{"compound": "hcp Co", "space_group": "P63/mmc", "observed": "ordered moment = 1.71 μB (powder, for Co)", "method": "DFT-PBEsol", "density of states within about 0.2 eV of the Fermi energy [states/eV per atom]": 0.849, "avg. Fermi velocity vF [10⁵ m/s]": 3.723, "degree of spin polarisation around EF [%]": -61.12, "largest local magnetic moment (spin contribution) [μ_B]": 1.587}
{"compound": "CaCu2P2", "space_group": "I4/mmm, #139", "method": "PBE+D3(BJ)", "density of states within about 0.2 eV of the Fermi energy [states/eV per atom]": 0.317}
{"compound": "Co2NiSi6", "space_group": "I4/mmm, #139", "system": "under uniaxial strain of +2% in the [100] direction", "method": "DFT (LDA)", "density of states within about 0.2 eV of the Fermi energy [states/eV per atom]": 0.234, "E_strained − E_unstrained [meV atom⁻¹]": 3.697, "applied uniaxial stress (σ > 0 for tension) [GPa]": 4.630}
{"compound": "TiMoCSi", "space_group": "R3m, #160", "method": "DFT-PBEsol", "density of states within about 0.2 eV of the Fermi energy [states/eV per atom]": 0.779, "avg. Fermi velocity vF [10⁵ m/s]": 3.569}
{"compound": "LiRh", "space_group": "P-6m2, #187", "system": "ε_biax = -1% in the (0001) plane", "method": "PBEsol+SOC", "density of states within about 0.2 eV of the Fermi energy [states/eV per atom]": 0.744, "avg. Fermi velocity vF [10⁵ m/s]": 4.243}
{"compound": "2H-Au", "method": "DFT-PBEsol", "density of states within about 0.2 eV of the Fermi energy [states/eV per atom]": 0.307, "avg. Fermi velocity vF [10⁵ m/s]": 12.74}
{"compound": "Mn2NCl", "space_group": "P3m1, #156", "system": "opposite spins on successive (11-20) layers", "method": "DFT-PBEsol", "density of states within about 0.2 eV of the Fermi energy [states/eV per atom]": 0.384, "largest local magnetic moment (spin contribution) [μ_B]": 2.802, "energy referenced to the solution from a ferromagnetic initial guess [meV per Mn atom]": -7.15}
{"compound": "RhRu2Al6", "space_group": "C2/m, #12", "system": "at p = 15 GPa", "method": "TPSS", "remark": "doubtful", "density of states within about 0.2 eV of the Fermi energy [states/eV per atom]": 0.306}
{"compound": "CoNiSn8", "space_group": "C222, #21", "method": "DFT-PBEsol", "density of states within about 0.2 eV of the Fermi energy [states/eV per atom]": 0.443}
{"compound": "WIr", "space_group": "Pm-3m, #221", "system": "constrained to the WAg lattice", "method": "DFT-PBE", "density of states within about 0.2 eV of the Fermi energy [states/eV per atom]": 1.789, "avg. Fermi velocity vF [10⁵ m/s]": 4.077}
{"compound": "delta-Pd2Al3", "system": "ε_biax = +3% in the (11-20) plane", "method": "WC", "density of states within about 0.2 eV of the Fermi energy [states/eV per atom]": 0.242}
{"compound": "Pt2Ni2SiGe3", "space_group": "Pm", "method": "DFT (LDA)", "density of states within about 0.2 eV of the Fermi energy [states/eV per atom]": 0.318}
{"compound": "Pb3HgVP4", "space_group": "P-43m, #215", "system": "at p = 6 GPa", "method": "DFT-PBE", "remark": "doubtful", "density of states within about 0.2 eV of the Fermi energy [states/eV per atom]": 0.479}
{"compound": "NiAs-type NiTe", "system": "under uniaxial strain of -3% in the [0001] direction", "method": "DFT (LDA)", "density of states within about 0.2 eV of the Fermi energy [states/eV per atom]": 0.606, "E_strained − E_unstrained [meV atom⁻¹]": 6.918, "applied uniaxial stress (σ > 0 for tension) [GPa]": -4.107}
{"compound": "FePt3Si4", "space_group": "R3, #146", "method": "TPSS", "density of states within about 0.2 eV of the Fermi energy [states/eV per atom]": 0.433}
{"compound": "CdAuAlS4", "space_group": "R3m, #160", "method": "DFT-PBE", "density of states within about 0.2 eV of the Fermi energy [states/eV per atom]": 0.499}